{"formula": "Cd5STe2Se2", "sg": "P1", "xc": "Stillinger-Weber (force field)", "cell volume per atom [Å³ per atom]": 29.4}
{"formula": "GeMn₄Pr₂Si₃", "sg": "Amm2, orthorhombic", "xc": "MS1", "remark": "doubtful: it includes the strain energy of another functional's geometry", "ΔE_mix vs. I4/mmm PrMn₂Si₂ and I4/mmm PrMn₂Ge₂ [meV/atom]": 0.028}
{"formula": "Sr4PbTeSe4", "sg": "I4/m", "xc": "r²SCAN", "ω_max(Γ) of the simulation cell [cm^-1]": 149.8, "ΔE_mix vs. I4/m Sr₄PbSe₅ and I4/m Sr₄PbTe₅ [meV/atom]": 9.116}
{"formula": "Mg₆NPSb₂", "sg": "Fm3̄m, cubic", "xc": "DD-r²SCANH", "computed band gap [eV]": 1.39}
{"formula": "MnPt", "sg": "P4/mmm", "xc": "LDA", "cell volume per atom [Å³ per atom]": 13.3, "observed": "volume = 14.66 Å³/atom (diffraction)"}
{"formula": "MgPt₂SrZn", "sg": "I4̄m2, tetragonal", "xc": "r²SCAN+SOC", "E_form [eV/atom]": -0.77}
{"formula": "AgLi2LaP2", "sg": "P-3m1", "case": "-1.5% uniaxial strain along [0001]", "xc": "PBEsol+D3(BJ)", "energy difference ΔE with respect to the unstrained lattice [meV/atom]": 1.649, "longitudinal stress in uniaxial tension (+) or compression (−) [GPa]": -2.161}
{"formula": "CdHg2TeSSe", "sg": "P21", "xc": "Stillinger-Weber (force field)", "cell volume per atom [Å³ per atom]": 28.7}
{"formula": "FeGeK₂Te₄", "sg": "I4̄2m, tetragonal", "case": "-0.5% uniaxial strain parallel to [001]", "xc": "PBEsol", "largest atomic spin magnetic moment [μ_B]": 3.234, "energy difference ΔE with respect to the unstrained lattice [meV/atom]": 0.127, "longitudinal stress in uniaxial tension (+) or compression (−) [GPa]": -0.267}
{"formula": "B1 barium oxide", "xc": "GLLB-SC", "computed direct band gap [eV]": 4.615, "observed": "smallest direct gap = 3.98 eV (NaCl type, single crystal, 2 K, direct gap at X point)"}
{"formula": "CuMnZn₆", "sg": "P4/mmm, tetragonal", "xc": "HSE06", "lowest optical-branch frequency at the BZ center (negative for an imaginary mode) [cm^-1]": 72.15}
{"formula": "BiCsTe₂", "sg": "R3m, rhombohedral", "xc": "PBEsol", "K0 [GPa]": 27}